Simulation summary

monoclinic ordered AgTe$_{0.5}$Se$_{1.5}$ in Cc, no. 9, (11-1) surface plane / r2SCAN+rVV10 / surface formation energy: 0.46 J/m2
tetragonal AuMoTi$_2$ in P4/mmm, no. 123 / r²SCAN / net magnetic moment μ: 0.00 μB per atom
rhombohedral YZn$_{17}$Zr in R3m, no. 160 / r²SCAN / E$_f$: -0.23 eV per atom
monoclinic Ba$_4$Pd in P2/m, no. 10, (101) surface plane / r²SCAN / work function: 2.36 eV
triclinic ordered Hf$_{0.125}$Zr$_{0.875}$O$_2$ in P1, no. 1 / r²SCAN / net magnetic moment μ: 0.00 μB per atom
monoclinic Ga$_2$O$_6$Ti$_7$ in C2/m, no. 12, (111) surface plane / r²SCAN / surface formation energy: 1.44 J/m2
rhombohedral AgNi$_8$O$_{16}$Zn$_7$ in R-3m, no. 166 / HSE06 / average volume per atom: 9.6 Å³/atom
rhombohedral F$_6$TiZn in R-3, no. 148 / r²SCAN / average volume per atom: 12.9 Å³/atom
monoclinic Ga$_2$Mn$_3$O$_8$ in C2/m, no. 12 / r2SCAN+U / E$_f$: -1.97 eV per atom
monoclinic Ca$_7$MgO$_{16}$V$_8$ in C2/m, no. 12 / HSE06 / calculated band gap: 3.18 eV
Sc3Zr2N4 in R-3m / r²SCAN / ρ: 5.23 g/cc / formation energy with respect to competing phases: 60 meV/atom / energy of cohesion: 6.59 eV per atom / total DOS at the Fermi energy: 0.32 per eV per atom
monoclinic Ru$_4$U$_2$Y$_3$ in C2/m, no. 12 / r²SCAN / shear modulus: 47 GPa / elastic modulus: 123 GPa
rhombohedral Ta$_2$W$_5$ in R-3m, no. 166 / r²SCAN / lowest principal value of ρ$_e$-ph at 300 K from the r2SCAN functional: 4.48 μΩ cm / ratio of the largest to the smallest principal resistivity calculated with r2SCAN: 1.20 / ρ$_{ph}$(77 K) from Ziman's formula with r2SCAN: 0.66 μΩ cm / temperature coefficient of resistivity (TCR) due to electron-phonon scattering at 300 K, calculated with r2SCAN: 0.367 % per K / Drude relaxation time at 300 K (r2SCAN): 26.4 fs / ħω_p (r²SCAN): 6.25 eV
rhombohedral In$_2$SeTe$_2$ in R-3m, no. 166 / r2SCAN+rVV10 / E$_f$: -0.43 eV per atom
rhombohedral BaF$_{48}$Mo$_8$Y$_7$ in R-3, no. 148 / r²SCAN (remark: the magnetic order is undecided) / net magnetic moment μ: 0.17 μB per atom
monoclinic Hg$_8$NiO$_{16}$Zn$_7$ in C2/m, no. 12 / r2SCANh (remark: the magnetic order is undecided) / net magnetic moment μ: 0.06 μB per atom
tetragonal O$_6$SnTi$_2$ in P4$_2$/mnm, no. 136 / r2SCAN+rVV10 / average volume per atom: 10.9 Å³/atom
rhombohedral Al$_3$CrO$_8$Zn$_2$ in R-3m, no. 166 / r²SCAN / average volume per atom: 9.6 Å³/atom
rhombohedral Ca$_3$CoMnO$_6$ in R-3c, no. 167, (12-32) surface plane / r²SCAN (remark: may be polar) / surface formation energy: 1.37 J/m2
CsLaZnTe3 in Cmcm / the study of doping limits (r2SCAN+rVV10, against HSE06's band edges) / n-type Fermi-level pinning position below the conduction band edge: 0.34 eV / p-type dopability limit above the valence band edge: 0.08 eV / lower of the two doping limits, each measured into the gap from its band edge: 0.08 eV
triclinic C$_8$Hf$_{15}$N$_8$Pd in P1, no. 1 / r²SCAN / compression modulus: 247 GPa
orthorhombic Te$_3$Y$_4$Zn in Cmcm, no. 63 / r2SCAN+rVV10 / shear modulus: 34 GPa / elastic modulus: 87 GPa
hexagonal AgGdGe in P-62m, no. 189 / r²SCAN / average volume per atom: 21.1 Å³/atom; vs experiment: volume 20.92 Å³/atom (diffraction)
hexagonal ordered Ga$_{0.75}$Al$_{0.25}$Se in P6$_3$mc, no. 186, neutral missing selenium atom (V$_{Se}$), Se-rich conditions / r2SCAN+D4 / formation energy: 3.17 eV